DFT results

[r2SCAN] ordered W0.5Mo0.5S3 in P4/mmm: average volume per atom = 25.4 Å3/atom
[PBE] ReHfS2Te2 in Imm2, +2% biaxial strain in the (001) plane: average volume per atom = 25.5 Å3/atom
[WC] Co3Al in P-6m2: average DOS within approximately ±0.2 eV of the Fermi level = 0.784 states/eV per atom, avg. Fermi velocity vF = 2.974 10⁵ m/s, spin polarization P close to the Fermi level = -37.39 %, max. atomic spin moment ms = 1.700 μ_B
[PBEsol] W2CTa in R-3m: ΔEf = 0.00 eV/atom
[LDA] CuLa4LiO8 in Cmmm, +2.4% uniaxial strain along [100]: average volume per atom = 12.5 Å3/atom; vs expt.: unstrained CuLa4LiO8 (Cmmm): volume 12.96 Å³/atom (diffraction)
[WC] RhRu2 in Cmcm, -1% biaxial strain in the (100) plane: average DOS within approximately ±0.2 eV of the Fermi level = 0.829 states/eV per atom
[MACE-MPA-0 (machine-learned potential)] NiAuCaP2 in I-4m2: elastic constant C11 = 104.8 GPa, elastic constant C12 = 104.1 GPa, elastic constant C13 = 89.03 GPa, elastic constant C33 = 179.4 GPa, elastic constant C44 = -30.41 GPa
[r2SCAN] Ge5C3 in P3m1, at 8 GPa: lattice parameter a = 3.416 Å, c-axis length = 11.51 Å, crystallographic density Dx = 5.700 g/cm3, average nearest-neighbor distance = 1.972 Å, shortest Ge–neighbor distance in the first coordination shell = 1.902 Å, distance from Ge to its farthest first-shell neighbor = 2.418 Å
[EAM (force field)] Al2NiTa in I-4m2 (remark: doubtful: it relaxed to a cell whose proportions differ from the given one's by over 8%): elastic constant C11 = 112.3 GPa, elastic constant C12 = 144.8 GPa, elastic constant C13 = 128.5 GPa, elastic constant C33 = 157.6 GPa, elastic constant C44 = 64.25 GPa
[rVV10] GeBi2SeTe3, sheet: calculated Eg (direct) = 0.828 eV
[PBE0@PBE] ordered Sn0.5Ge0.5Se0.5Te0.5 in R3m, -1% biaxial strain in the (11-20) plane: calculated band gap Eg = 0.91 eV
[vdW-DF-cx] KNaF2 in R-3m, +6.75% shear strain between [11-20] and [0001]: energy relative to the unstrained structure = 6.247 meV/atom, τ_shear = 1.860 GPa
[PBE] ordered Zr0.5Ti0.5O2 in P-4m2: calculated band gap Eg = 2.45 eV; vs expt.: Zr0.5Ti0.5O2 (alloy, Pbcn): band gap 3.65 eV (diffuse reflectance at room temperature)
[PBE] Ga2InScO6 in P-3m1, +4.5% shear strain between [0001] and [1-100]: average nearest-neighbor distance = 2.001 Å, shortest O–neighbor distance in the first coordination shell = 1.933 Å, distance from O to its farthest first-shell neighbor = 2.247 Å
[PBE] CrHf2N3 in P-3m1, +1.5% biaxial strain in the (0001) plane: lattice parameter a = 3.211 Å, crystallographic density Dx = 11.43 g/cm3, average nearest-neighbor distance = 2.201 Å, distance from Hf to its farthest first-shell neighbor = 2.282 Å, εzz (z normal to the (0001) plane) = -1.336 %
[PBE] FeLuC4 in I4/mmm: magnetization M = 0.00 μB per atom